{"compound": "MgHgSeTe", "space_group": "P3m1", "method": "HSE06", "calculated Eg [eV]": 0.53}
{"compound": "Al6PAs5", "space_group": "P-4m2", "system": "external pressure of 4 GPa", "method": "evGW0@r2SCAN", "calculated Eg [eV]": 1.94}
{"compound": "Tl3In2Cl2Br3", "space_group": "Cm", "system": "-2.4% (001) biaxial strain", "method": "RS-DDH", "calculated Eg [eV]": 2.89}
{"compound": "BeCdSi2Bi4", "space_group": "I-4", "method": "SG4", "calculated Eg [eV]": 0.00}
{"compound": "GaAl2As3", "space_group": "I-4m2", "system": "lattice parameters set to GaAl2P3 values", "method": "mBEEF", "calculated Eg [eV]": 1.77}
{"compound": "SnSi3", "space_group": "P-4m2", "method": "HSE06", "calculated Eg [eV]": 0.77}
{"compound": "Sn2S2SeTe", "space_group": "P1", "method": "HSE06+D3(BJ)", "calculated Eg [eV]": 0.43}
{"compound": "Mg3N2 (magnesium nitride)", "space_group": "P6_3/mmc", "method": "r2SCAN+D3(BJ)", "calculated Eg [eV]": 2.02, "measured": "Mg3N2 (anti-bixbyite, Ia-3): band gap 2.8 eV"}
{"compound": "CuInSnSe4", "space_group": "I-4", "method": "DD-RSH-CAM", "calculated Eg [eV]": 1.57, "measured": "CuInSnSe4 (tetragonal): band gap 0.71 eV"}
{"compound": "Mg2SeTe", "space_group": "P3m1", "method": "AM05", "calculated Eg [eV]": 1.81}
{"compound": "Ta2O5 (tantalum(V) oxide)", "space_group": "Cmmm", "system": "+3.6% (100) biaxial strain, out-of-plane dimension fixed", "method": "rVV10", "calculated Eg [eV]": 2.15, "measured": "unstrained Ta2O5 (phase not stated): band gap 4.0 eV (approximate)"}
{"compound": "η-AuSn4", "space_group": "Ccce", "system": "+0.8% (010) biaxial strain", "method": "HSE06", "calculated Eg [eV]": 0.00}
{"compound": "Li2B", "space_group": "R-3m", "system": "lattice parameters set to Mg2B values", "method": "PBEsol", "calculated Eg [eV]": 0.00}
{"compound": "LaVO4 (lanthanum vanadate)", "space_group": "I4_1/a", "system": "external pressure of 1.5 GPa", "method": "HSE06", "calculated Eg [eV]": 4.70, "measured": "LaVO4 (monoclinic monazite, P21/c) at ambient pressure: band gap 3.4 eV (powder, 300 K, diffuse reflectance)"}
{"compound": "LaCoP", "space_group": "I4_1md", "system": "-0.8% (001) biaxial strain", "method": "PBEsol", "calculated Eg [eV]": 0.00}
{"compound": "BaAgCuAs2", "space_group": "I-4m2", "system": "on the lattice of BaMgCuAs2", "method": "HSE06", "remark": "doubtful: it relaxed to a cell whose proportions differ from the given one's by over 8%", "calculated Eg [eV]": 0.00}